compound; symmetry; experiment; method; bulk modulus B_0 [GPa]
CaFeSi2O6; C2/c; bulk modulus = 118 GPa (single crystal, single-crystal X-ray P-V data to 9.97 GPa); BLYP; 95
famatinite-type Cu3SbSe4; -; -; r2SCAN+D4; 68
orthorhombic lanthanum gallate; -; bulk modulus = 172 GPa (isothermal equation of state from diffraction to 2.2 GPa); LDA; 187
L12 FeNi3; -; -; HSEsol; 201